| Compound | Space group | Case | expt. | Theory | Remark | Result |
|---|---|---|---|---|---|---|
| Na9Ta2Te12V | P3m1, no. 156 | - | - | DFT (r2SCAN) | - | effective mass of electrons 0.89 m0 |
| Ag2La4O | I4/mmm, no. 139 | - | - | DFT (r2SCAN) | - | lattice constant a 5.029 Å; unit-cell edge length c 15.26 Å; density 6.775 g cm⁻³; mean distance to the closest neighbouring atom 2.700 Å; smallest interatomic separation 2.514 Å |
| NaBeP | P4/nmm | (100) surface, 5.6 Å film | - | vdW-DF3-opt1 | - | ionization energy 3.9 eV |
| AgBaS2ScSe(110) slab | Cmcm, no. 63 | 7.7 Å film | - | vdW-DF-C09 | - | ionization energy 4.4 eV |
| Fe4Ni5Pt4 | P-1, no. 2 | nickel-site cobalt (CoNi) (next to 4 Fe and 8 Ni), 1 in 10 | - | PET-OMat-S (machine-learned potential) | - | substitution energy E_sub 0.1 eV |
| ScIr2NiB | P4/mmm | neutral Ni-on-Sc antisite, 30-atom cell, from the pure elements | - | PET-OMat-S (machine-learned potential) | - | formation energy E_f 4.2 eV |
| Co4Ga5Rh(110) slab | P4/mmm, no. 123 | 6.1 Å film | - | hybrid DFT (HSE06) | - | theoretical energy gap 0.0 eV |
| Rh3Sn | Pm-3m, no. 221 | tin-site zinc (ZnSn), 25% Zn | - | hybrid DFT (HSE06) | - | near-Fermi-level density of states (DOS, window half-width ≈ 0.4 eV) 0.603 states/eV per atom |
| BaGe2YZn2 | - | slab cut parallel to the (11-20) plane, about 8 Å thick (on the ordered crystal's own axes), with Hg for the outermost Zn | - | DFT (PBEsol) | - | mean distance to the closest neighbouring atom 2.733 Å; height difference Δz between the highest and lowest atoms 7.366 Å; shortest interatomic distance between a substituted site and the remainder of the film 2.656 Å |
| Ag3Ba2PdSb4 | P-4m2, no. 115 | neutral hydrogen interstitial (H_i), 30-atom cell, from the pure elements | - | OFR2 | doubtful: it includes the strain energy of another functional's geometry | formation energy E_f 0.2 eV |
| LaOSe2Te(100) slab | P4/nmm, no. 129 | 8.2 Å film | - | DFT (PBEsol) | - | vacuum work function 4.5 eV |
| CaMg3(10-11) slab | P6_3/mmc, no. 194 | 11.8 Å film | - | DFT (r2SCAN) | - | specific surface energy 0.7 J/m² |
| HfO2 (hafnium oxide) | Pbcn, no. 60 | - | HfO2 (P21/c): volume = 11.53 Å³/atom (diffraction) | hybrid DFT (HSE06) | - | volume per atom 12 Å³/atom |
| Sn3Si4C3 | P1 | neutral O interstitial, 30-atom cell, from the pure elements | - | DFT (PBEsol) | - | formation energy E_f -2.8 eV |
| PdRh(11-20) slab | P3m1, no. 156 | 5.4 Å film | - | DFT (r2SCAN) | - | near-Fermi-level density of states (DOS, window half-width ≈ 0.2 eV) 1.690 states/eV per atom |
| GaGeSb | R-3m | - | - | DFT (PBEsol) | - | Θ_D (elastic) 259.7 K |
| Ta3CuAu2Zn6 | Cmmm | - | - | r2SCAN+rVV10 | - | near-Fermi-level density of states (DOS, window half-width ≈ 0.4 eV) 0.341 states/eV per atom; formation energy referenced to the P4/mmm phases of TaCuZn2 and TaAuZn2 -4.080 meV atom⁻¹ |
| In5AlAs2Sb4 | P1 | Te substituting for Sb (site 2 of 4), 1 in 12 | - | SevenNet-l3i5 (machine-learned potential) | - | substitution energy E_sub -0.3 eV |
| InZr2 | P6_3/mmc, no. 194 | - | - | PET-OMAD-S (machine-learned potential) | - | polycrystalline shear modulus in the Voigt-Reuss-Hill approximation 45.20 GPa; Young's modulus (Voigt–Reuss–Hill average) 118.0 GPa; C11 169.0 GPa; C12 93.51 GPa; C13 45.83 GPa; C33 199.5 GPa |
| Zn3N2 | Ia-3 | Ga substituting for Zn, 1 in 24 | - | DFT (r2SCAN) | doubtful | substitution energy E_sub 0.3 eV |
| AgHfMgZr(110) slab | P4mm, no. 99 | 11.1 Å film | - | hybrid DFT (HSE06) | doubtful: it includes the strain energy of another functional's geometry | specific surface energy 1.7 J/m² |
| MgSe3TeZn3 | P3m1, no. 156 | tellurium-site bismuth (BiTe), 1 in 4 | - | optB88-vdW | doubtful: it includes the strain energy of another functional's geometry | substitution energy E_sub 1.8 eV |
| Co4Cu | - | slab cut parallel to the (110) plane, about 12 Å thick ({210} on the underlying cubic axes), with Ni for the outermost Co | - | DFT (r2SCAN) | - | near-Fermi-level density of states (DOS, window half-width ≈ 0.2 eV) 0.786 states/eV per atom; spin polarisation near the Fermi level -67.81 %; highest spin moment of any atom 2.031 μB |
| O3PdRa2(001) slab | Immm, no. 71 | 13.5 Å film | - | hybrid DFT (HSE06) | - | theoretical energy gap 1.6 eV |